Cs₂Na₃LiAs₂ (space group Pm, No. 6)
functional: DFT-HSE06
a-axis length: 7.162 angstrom
unit cell dimension b: 4.985 angstrom
unit cell dimension c: 7.270 angstrom
mass per unit volume: 3.145 g/cm3
mean nearest-neighbor separation: 3.078 angstrom
lattice parameter β (conventional cell): 90.79 °

Y₂PdTe (space group R3m, No. 160)
functional: DFT-r2SCAN
a-axis length: 4.187 angstrom
unit cell dimension c: 21.65 angstrom
mass per unit volume: 6.242 g/cm3
mean nearest-neighbor separation: 2.934 angstrom

SbN₉ (space group R-3, No. 148), at 4 GPa
functional: r²SCAN+D3(BJ)
a-axis length: 6.935 angstrom
unit cell dimension c: 17.95 angstrom
mass per unit volume: 3.303 g/cm3
mean nearest-neighbor separation: 1.260 angstrom
minimum distance from Sb to its nearest neighbors: 2.170 angstrom
d_max from Sb to its first coordination shell: 2.170 angstrom

AgTlGeF₆ (space group P312, No. 149), -4.5% biaxial strain in the (0001) plane
functional: DFT-r2SCAN
a-axis length: 5.620 angstrom
mass per unit volume: 5.233 g/cm3
mean nearest-neighbor separation: 1.977 angstrom
minimum distance from Ge to its nearest neighbors: 1.804 angstrom
d_max from Ge to its first coordination shell: 1.804 angstrom
strain perpendicular to the (0001) plane: 8.089 %

Sn₄S₇Se (space group R3m, No. 160), at 3 GPa
functional: DFT-r2SCAN
a-axis length: 7.300 angstrom
unit cell dimension c: 17.72 angstrom
mass per unit volume: 4.742 g/cm3
mean nearest-neighbor separation: 2.565 angstrom
minimum distance from Se to its nearest neighbors: 2.664 angstrom
d_max from Se to its first coordination shell: 2.664 angstrom

Ba₂BiNbO₆ (space group R-3, No. 148), +1% biaxial strain in the (0001) plane
functional: DFT-r2SCAN
a-axis length: 6.156 angstrom
unit cell dimension c: 14.57 angstrom
mass per unit volume: 7.005 g/cm3
mean nearest-neighbor separation: 2.188 angstrom
minimum distance from O to its nearest neighbors: 2.003 angstrom
d_max from O to its first coordination shell: 2.003 angstrom

Sr₂TaNbO₇ (space group Cm, No. 8)
functional: DFT-r2SCAN
a-axis length: 6.892 angstrom
unit cell dimension b: 10.31 angstrom
unit cell dimension c: 5.641 angstrom
mass per unit volume: 4.752 g/cm3
mean nearest-neighbor separation: 1.965 angstrom
lattice parameter β (conventional cell): 102.1 °

HfZrMoRh (space group P4mm)
functional: DFT-r2SCAN
a-axis length: 3.290 angstrom
unit cell dimension c: 6.595 angstrom
mass per unit volume: 10.90 g/cm3
mean nearest-neighbor separation: 2.844 angstrom

InGaZnO4 (space group R3m), -1% biaxial strain in the (0001) plane
functional: DFT-r2SCAN
a-axis length: 3.286 angstrom
unit cell dimension c: 26.05 angstrom
mass per unit volume: 6.419 g/cm3
mean nearest-neighbor separation: 1.982 angstrom
minimum distance from Zn to its nearest neighbors: 1.972 angstrom
d_max from Zn to its first coordination shell: 1.988 angstrom
experiment: InGaZnO4 (R-3m): density 6.1 g/cm³ (single crystal, epitaxial film, X-ray reflectivity)

AuBr₃ (space group P-1, No. 2), at 3 GPa
functional: HSE06+D3
a-axis length: 6.124 angstrom
unit cell dimension b: 6.099 angstrom
unit cell dimension c: 6.540 angstrom
mass per unit volume: 6.675 g/cm3
mean nearest-neighbor separation: 2.415 angstrom
minimum distance from Au to its nearest neighbors: 2.399 angstrom

AsCu3 (space group Pm-3m), at 3 GPa
functional: DFT-r2SCAN
a-axis length: 3.681 angstrom
mass per unit volume: 8.842 g/cm3
mean nearest-neighbor separation: 2.603 angstrom
mean bond length between the As site and its 12 nearest neighbours: 2.603 angstrom
experiment: AsCu3 (domeykite, I-43d) at ambient pressure: density 7.86 g/cm³ (calculated from X-ray cell)

Sr₂LaFe₃O₉ (space group P-3m1, No. 164)
functional: DFT-r2SCAN
a-axis length: 5.444 angstrom
unit cell dimension c: 6.662 angstrom
mass per unit volume: 6.076 g/cm3
mean nearest-neighbor separation: 2.078 angstrom
mean separation ⟨d⟩ between iron and its 6 closest neighbors: 1.925 angstrom

half-Heusler HfPdSn, at 1.5 GPa
functional: DFT-r2SCAN
a-axis length: 6.296 angstrom
mass per unit volume: 10.74 g/cm3
mean nearest-neighbor separation: 2.726 angstrom
minimum distance from Pd to its nearest neighbors: 2.726 angstrom
d_max from Pd to its first coordination shell: 2.726 angstrom
relative volume variation: -1.062 %
experiment: HfPdSn (F-43m) at ambient pressure: a = 6.299 Å (diffraction)

Li2PbGeSe4 (space group I-42m)
functional: DFT-HSE06
a-axis length: 6.853 angstrom
unit cell dimension c: 8.137 angstrom
mass per unit volume: 5.298 g/cm3
mean nearest-neighbor separation: 2.515 angstrom
mean separation ⟨d⟩ between selenium and its 3 closest neighbors: 2.496 angstrom

CsGeSbI₆ (space group P312, No. 149), at 2 GPa
functional: DFT-HSE06
a-axis length: 7.706 angstrom
unit cell dimension c: 7.532 angstrom
mass per unit volume: 4.668 g/cm3
mean nearest-neighbor separation: 3.037 angstrom
minimum distance from Sb to its nearest neighbors: 2.993 angstrom
d_max from Sb to its first coordination shell: 2.993 angstrom

delta′-NbN (space group P6₃/mmc, No. 194)
functional: DFT-r2SCAN
a-axis length: 2.969 angstrom
unit cell dimension c: 5.581 angstrom
mass per unit volume: 8.332 g/cm3
mean nearest-neighbor separation: 2.210 angstrom
minimum distance from N to its nearest neighbors: 2.210 angstrom
d_max from N to its first coordination shell: 2.210 angstrom
experiment: a = 2.968, c = 5.535 Å (δ', anti-NiAs type, nominal formula, NbNx); NbN (hexagonal): density 8.43 g/cm³

AlB2-type ScB₂ (space group P6/mmm, No. 191), +1.6% biaxial strain in the (0001) plane
functional: DFT-PBEsol
a-axis length: 3.178 angstrom
unit cell dimension c: 3.468 angstrom
mass per unit volume: 3.644 g/cm3
mean nearest-neighbor separation: 2.065 angstrom
minimum distance from Sc to its nearest neighbors: 2.525 angstrom
d_max from Sc to its first coordination shell: 2.525 angstrom
experiment: unstrained ScB2 (AlB2 type, P6/mmm): density 3.67 g/cm³ (298 K); unstrained ScB2 (hexagonal, P6/mmm): a = 3.146, c = 3.518 Å

Mg3Y6Cu2Ni (space group Cmmm), +1% biaxial strain in the (010) plane
functional: DFT-r2SCAN
a-axis length: 4.969 angstrom
unit cell dimension b: 14.62 angstrom
unit cell dimension c: 8.059 angstrom
mass per unit volume: 4.493 g/cm3
mean nearest-neighbor separation: 3.046 angstrom
minimum distance from Ni to its nearest neighbors: 2.910 angstrom

MgZr₂Rh (space group P4mm, No. 99)
functional: DFT-r2SCAN
a-axis length: 3.252 angstrom
unit cell dimension c: 7.439 angstrom
mass per unit volume: 6.535 g/cm3
mean nearest-neighbor separation: 2.851 angstrom
minimum distance from Rh to its nearest neighbors: 2.748 angstrom
d_max from Rh to its first coordination shell: 2.789 angstrom

V₈Pd (space group I4/mmm, No. 139), at 4.5 GPa
functional: DFT-r2SCAN
a-axis length: 8.826 angstrom
unit cell dimension c: 3.026 angstrom
mass per unit volume: 7.241 g/cm3
mean nearest-neighbor separation: 2.530 angstrom
minimum distance from Pd to its nearest neighbors: 2.625 angstrom
d_max from Pd to its first coordination shell: 3.026 angstrom

MgZn2F6 (space group P-31m), at 8 GPa
functional: DFT-r2SCAN
a-axis length: 5.019 angstrom
unit cell dimension c: 4.281 angstrom
mass per unit volume: 4.785 g/cm3
mean nearest-neighbor separation: 1.971 angstrom
minimum distance from F to its nearest neighbors: 1.964 angstrom
d_max from F to its first coordination shell: 1.998 angstrom

SiO₂ (space group Cc, No. 9), +1.6% biaxial strain in the (010) plane
functional: DFT-r2SCAN
a-axis length: 5.134 angstrom
unit cell dimension b: 8.638 angstrom
unit cell dimension c: 8.414 angstrom
mass per unit volume: 2.140 g/cm3
mean nearest-neighbor separation: 1.609 angstrom
minimum distance from Si to its nearest neighbors: 1.606 angstrom
experiment: SiO2 (Cc): a = 18.54, b = 4.99, c = 23.83 Å (X-ray diffraction, on the paper's own axes); unstrained SiO2 (tridymite (monoclinic), Cc): density 2.27 g/cm³

YSi₂NbO₈ (space group I-4m2, No. 119)
functional: DFT-r2SCAN
a-axis length: 6.679 angstrom
unit cell dimension c: 5.951 angstrom
mass per unit volume: 4.579 g/cm3
mean nearest-neighbor separation: 1.717 angstrom

Al₃NPAs (space group Imm2, No. 44), at 2.5 GPa
functional: DFT-r2SCAN
a-axis length: 3.655 angstrom
unit cell dimension b: 3.658 angstrom
unit cell dimension c: 14.98 angstrom
mass per unit volume: 3.331 g/cm3
mean nearest-neighbor separation: 2.167 angstrom
minimum distance from As to its nearest neighbors: 2.363 angstrom

WMoSiN (space group Pmm2, No. 25)
functional: DFT-r2SCAN
a-axis length: 2.782 angstrom
unit cell dimension b: 2.976 angstrom
unit cell dimension c: 6.169 angstrom
mass per unit volume: 10.46 g/cm3
mean nearest-neighbor separation: 2.265 angstrom

CsRbK2OI2 (space group I4mm)
functional: DFT-HSE06
a-axis length: 5.454 angstrom
unit cell dimension c: 18.65 angstrom
mass per unit volume: 3.392 g/cm3
mean nearest-neighbor separation: 3.012 angstrom

Na₂Hf₂O₅ (space group C2/m, No. 12), +0.75% uniaxial strain along [100]
functional: DFT-r2SCAN
a-axis length: 12.71 angstrom
unit cell dimension b: 3.842 angstrom
unit cell dimension c: 6.097 angstrom
mass per unit volume: 5.394 g/cm3
mean nearest-neighbor separation: 2.013 angstrom
minimum distance from O to its nearest neighbors: 1.875 angstrom

NaInSnF₆ (space group P312, No. 149), +1% biaxial strain in the (0001) plane
functional: DFT-HSE06
a-axis length: 5.907 angstrom
unit cell dimension c: 5.705 angstrom
mass per unit volume: 3.569 g/cm3
mean nearest-neighbor separation: 2.115 angstrom
minimum distance from Na to its nearest neighbors: 2.353 angstrom
d_max from Na to its first coordination shell: 2.353 angstrom

CaNb₂Ir₂ (space group I4/mmm, No. 139)
functional: DFT-r2SCAN
a-axis length: 4.459 angstrom
unit cell dimension c: 10.36 angstrom
mass per unit volume: 9.842 g/cm3
mean nearest-neighbor separation: 2.744 angstrom

Cd₃Zn₂Te₅ (space group Imm2, No. 44)
functional: DFT-r2SCAN
a-axis length: 4.496 angstrom
unit cell dimension b: 22.65 angstrom
unit cell dimension c: 6.366 angstrom
mass per unit volume: 5.666 g/cm3
mean nearest-neighbor separation: 2.719 angstrom

Ba₄BiAsO₈ (space group Cmmm, No. 65), -0.75% uniaxial strain along [100]
functional: DFT-HSE06
a-axis length: 5.799 angstrom
unit cell dimension b: 13.50 angstrom
unit cell dimension c: 5.930 angstrom
mass per unit volume: 6.876 g/cm3
mean nearest-neighbor separation: 2.187 angstrom
minimum distance from Bi to its nearest neighbors: 2.300 angstrom

AlGa₂P₂Sb (space group Cm, No. 8)
functional: DFT-HSE06
a-axis length: 13.35 angstrom
unit cell dimension b: 4.019 angstrom
unit cell dimension c: 5.687 angstrom
mass per unit volume: 4.217 g/cm3
mean nearest-neighbor separation: 2.411 angstrom
mean separation ⟨d⟩ between aluminum and its 4 closest neighbors: 2.457 angstrom